Simulation summary

Calculations on ordered Mg₀.₂₅Zn₀.₇₅O (R3m) with GGA-PBEsol yield a computed E_gap of 1.01 eV. Measurements on Mg0.25Zn0.75O (alloy, P63mc) find a band gap of 3.83 eV (film, optical absorption).

With HSE, we obtain for B20 OsSi a computed E_gap of 1.15 eV. As measured, OsSi (P213) has a band gap of 0.34 eV (cubic).

Calculations on a (11-20) slab of TaCo₂Cu (P3m1) (8.0 Å thick film) with r²SCAN yield a computed E_gap of 0.00 eV.

With revPBE, we obtain for a (100) slab of PtCuAl₄ (I422) (9.1 Å thick film) a computed E_gap of 0.00 eV.

Calculations on tetragonal SrTiO3 (I4/mcm) with GW (G0W0 from PBE) yield a computed E_gap of 3.57 eV. Measurements on SrTiO3 (I4/mcm) find a band gap of 3.25 eV (perovskite, single crystal, 8 K, time-gated photoluminescence).

With LAK, we obtain for a (001) slab of SnGe₂O₆ (C2/c) (10.6 Å thick film) a computed E_gap of 1.87 eV.

Calculations on In₂GaP₂As (I-4m2) with DFT-LDA yield a computed E_gap of 0.34 eV.

Calculations on a (0001) slab of Ti₃N₂ (R-3c) (7.2 Å thick film) with BLYP yield a computed E_gap of 0.00 eV.

Calculations on a (10-10) slab of wurtzite ZnSe (P6₃mc) (3.4 Å thick film) with WC yield a computed E_gap of 2.52 eV. As measured, bulk ZnSe (wurtzite, P63mc) has a band gap of 2.8 eV (300 K, direct).

With optB88-vdW, we obtain for IrAsI (P3m1) a computed E_gap of 0.00 eV.

With GW (G0W0 from PBE), we obtain for ordered In₀.₅Ga₁.₅O₃ (R3) a computed E_gap of 3.58 eV. Measurements on In0.5Ga1.5O3 (alloy) find a band gap of 4.55 eV (PLD film).

Calculations on Mg₅ZnO₆ (P31m) with PBEsol+D3(BJ) yield a computed E_gap of 2.93 eV.

With HSE06@PBE, we obtain for a (100) slab of beta-Ga₂O₃ (C2/m) (6.0 Å thick film) a computed E_gap of 3.92 eV. As measured, bulk Ga2O3 (β, C2/m) has an optical gap of 4.7 eV (single crystal, (100) face, UV transmission).

Calculations on cubic SrZrO₃ (Pm-3m) with PBE0 yield a computed E_gap of 5.65 eV.

Calculations on Y2GaAlN4 (Cm) with GGA-PBEsol yield a computed E_gap of 1.31 eV.

Calculations on ordered AlP₀.₅As₀.₅ (R3m) with HSEsol yield a computed E_gap of 1.95 eV.

With r²SCAN+D3(BJ), we obtain for a freestanding sheet of BiSb₃Se₆ (Cm) (layer count 2) a computed E_gap of 0.58 eV.

Calculations on a (11-20) slab of Al₃N₂As (P3m1) (9.8 Å thick film) with vdW-DF-cx yield a computed E_gap of 0.00 eV.

Calculations on Ga₆NP₂As₃ (Cm) with r²SCAN yield a computed E_gap of 0.00 eV.

Calculations on a freestanding sheet of MoSTe (R3m) (layer count 2) with DFT-LDA yield a computed E_gap of 0.00 eV.

Calculations on Mg₃As₂ (Pn-3m) with HSE06@PBE yield a computed E_gap of 1.40 eV. Experiment gives Mg3As2 (cubic, Ia-3) a band gap of 2.6 eV.

With PBE0@PBE, we obtain for wurtzite CdTe a computed E_gap of 2.21 eV. Experiment gives CdTe (P63mc) a band gap of 1.47 eV (film, UV-Vis absorption).

Calculations on a freestanding sheet of SnPtS₄ (C2/m) (1 layer thick) with DFT-LDA yield a computed E_gap of 1.09 eV.

With GGA-PBE, we obtain for the (11-20) surface of CdMnTe2 (P3m1) (6.8 Å film) (remark: not the ground state) a computed E_gap of 0.45 eV. Experiment gives bulk CdMnTe2 (alloy, F-43m) a band gap of 2.1 eV (293 K, optical absorption edge).

With HSE06+D3(BJ), we obtain for GaAlO₃ (R3m) a computed E_gap of 3.61 eV. Measurements on GaAlO3 (alloy, R-3c) find a band gap of 6.45 eV (film, XPS energy-loss onset).

Calculations on BaSnS₂ (P2₁/c) with GGA-PBEsol yield a computed E_gap of 1.62 eV. In the lab, BaSnS2 (P21/c) shows a band gap of 2.4 eV (monoclinic).

Calculations on a (110) slab of zinc-blende CdSe (F-43m) (6.6 Å thick film) with revPBE yield a computed E_gap of 1.53 eV. Measurements on bulk CdSe (sphalerite, F-43m) find a band gap of 1.7 eV (300 K, direct).

With GGA-PBEsol, we obtain for BaCaZr₂O₆ (I-42m) a computed E_gap of 3.73 eV.

Calculations on a (11-20) slab of ordered In₀.₅Al₀.₅Sb (P3m1) (6.7 Å thick film) with GGA-PBEsol yield a computed E_gap of 0.46 eV.

With vdW-DF2, we obtain for a (11-20) slab of trigonal LiNbO₃ (10.4 Å thick film) a computed E_gap of 3.04 eV. As measured, bulk LiNbO3 (R3c) has a band gap of 4.19 eV (ultraviolet reflectivity).

Calculations on TiSiC₂ (P6₃mc) with HSE yield a computed E_gap of 2.00 eV.

Calculations on Ga₂AlInP₄ (Pm) with GGA-PBEsol yield a computed E_gap of 1.20 eV.